Computed values

r²SCAN run on CsAuZn (R-3m), (01-15) facet finished: γ_surf = 0.32 J/m²
r²SCAN run on MgTaNb2O3 (P4/mmm), (111) facet (remark: perhaps lowered by a distortion) finished: γ_surf = 0.10 J/m²
the Bethe-Salpeter equation for an X-ray absorption spectrum (on r2SCAN's bands) run on Ca2(O2)F2 (P63/mmc) finished: BSE-calculated cross-section σ at the first peak of the oxygen K-edge NEXAFS spectrum = 5.54 Mb
r²SCAN run on Na12Sr2Ca(CN2)9 (P-3m1), (01-12) facet finished: γ_surf = 0.68 J/m²
HSE06 run on MoO(SO4) (P4/n), temperature: 300 finished: 4ph share of the total scattering rate of heat-carrying phonons at room temperature (HSE06 phonon BTE) = 16.9 %, cutoff MFP giving half of the total lattice thermal conductivity at room temperature by the BTE with the HSE06 hybrid functional = 59.2 nm
Boltzmann equation in PET-MAD, on a structure that the potential relaxed and DFT didn't run on AlNbO3 (Pmn21), temperature: 300 finished: orientationally averaged κph at room temperature from the BTE with MLIP force constants = 40.90 W m-1 K-1, κL along the highest-κL direction (BTE, MLIP, 300 K) = 66.13 W m-1 K-1, κL along the lowest-κ direction at room temperature (MLIP, BTE) = 7.59 W m-1 K-1, κph anisotropy ratio (max/min, 300 K, MLFF + BTE) = 8.72, isotopically pure mean κL at room temperature (MLIP, BTE) = 40.95 W m-1 K-1, average phonon linewidth-to-frequency ratio at room temperature from the Boltzmann transport equation with a machine-learned interatomic potential = 0.68 %
r²SCAN run on Ba4PbBi3O12 (R-3) finished: ρ_calc = 7.98 g/cc, decomposition energy (negative if stable) = 6 meV/atom, E_coh = 4.57 eV/atom, electronic density of states at the Fermi level N(EF) = 0.10 per eV per atom
r²SCAN run on Lu2Sc4SiS5 (C2/m) finished: average volume per atom = 18.9 Å^3/atom
r2SCAN's bands with HSE06's correction to the gap (with spin-orbit coupling) run on TlScSe2 (R-3m), temperature: 900, carriers: electrons, doping: 19 finished: theoretical band gap with SOC = 0.95 eV
r²SCAN run on fluorite-type lanthanum dihydride finished: theoretical energy gap = 0.00 eV [lab value: band gap 0 eV (metallic, no gap)]
r2SCAN+U run on Pb3Cu2O4 (P4/mnc), temperature: 300 finished: lattice thermal conductivity along the most conductive direction at room temperature (BTE, r2SCAN+U) = 2.34 W m-1 K-1, average lattice thermal conductivity of the isotopically pure crystal at room temperature (BTE, r2SCAN+U) = 1.73 W m-1 K-1, Γ_4ph/Γ_total of heat-carrying phonons at room temperature (r2SCAN+U, BTE) = 13.2 %, MFP above which phonons contribute half of κL at room temperature from the Boltzmann transport equation with r²SCAN+U = 33.5 nm, BTE-calculated LTC along the a axis at room temperature using r2SCAN+U = 1.42 W m-1 K-1, lattice contribution to the thermal conductivity along b at room temperature (Peierls–Boltzmann equation, r2SCAN with a Hubbard U correction) = 1.42 W m-1 K-1
Boltzmann equation in r2SCAN run on LaMg2VN4 (P3121), temperature: 300 finished: isotropic average of the lattice thermal conductivity tensor at room temperature (Boltzmann transport, r2SCAN meta-GGA) = 3.20 W m-1 K-1, 300 K lattice thermal conductivity (LTC) in the lowest-κ direction from r2SCAN Boltzmann transport calculations = 3.20 W m-1 K-1, r2SCAN Boltzmann-transport lattice thermal conductivity anisotropy (highest/lowest direction) at room temperature = 1.00, mean phonon Γ/ω (r2SCAN, 300 K) = 2.1 %, fractional contribution of intermode tunnelling to κph at room temperature from the phonon Boltzmann equation in r2SCAN = 15.75 %
r²SCAN run on Li3Pd4Al (Im-3m), spin-orbit: if heavy finished: r2SCAN resistivity of a square wire of width 8 nm at room temperature, including any spin-orbit correction = 22.3 μΩ cm
Boltzmann equation in r2SCAN run on Cs2RbKHf2Mo2N8 (P21) finished: mean phonon Γ/ω (r2SCAN, 300 K) = 12.5 %
r²SCAN run on stannite Ag2ZnSiSe4 (I-42m), temperature: 300 finished: κL,c(300 K) from DFT (r2SCAN) + phonon BTE = 0.61 W m-1 K-1
Meep, on r2SCAN+rVV10 with the gap of HSE06 run on Mg2SnTe4 (I-4) finished: wire-grid polarizer extinction ratio at 248 nm = 46.9 dB, pass-axis transmittance of the wire grid at 248 nm = 40 %
r²SCAN run on Cu6BeAl (Fm-3m) finished: modulus of rigidity (G) = 44 GPa, Young modulus = 121 GPa
r2SCAN+rVV10 run on NaCa2SbO (P4/mmm) finished: net magnetization = 0.00 μ_B/atom
r²SCAN run on Cs7Lu3Ga4HfO16 (P-4), (100) facet (remark: perhaps lowered by a distortion) finished: γ_surf = 1.37 J/m²
phonons alone in r2SCAN, at 300 K run on HoVB4 (P6/mmm) finished: electron MFP at room temperature from r²SCAN = 17.4 nm
r²SCAN run on CaMnB4 (P4/mmm), (111) surface finished: vacuum work function = 4.10 eV
r2SCAN+U run on MgNi2O3 (Immm) finished: formation energy = -1.85 eV/atom
r2SCAN+U run on LaBiFe2O6 (R3) finished: max. atomic moment = 3.93 Bohr magnetons, magnetisation μ0M = 0.00 T, E(lowest non-FM order) − E(FM) = -234 meV per magnetic atom
r²SCAN run on KBaBi (P63/mmc), (11-24) surface finished: γ_surf = 0.38 J/m²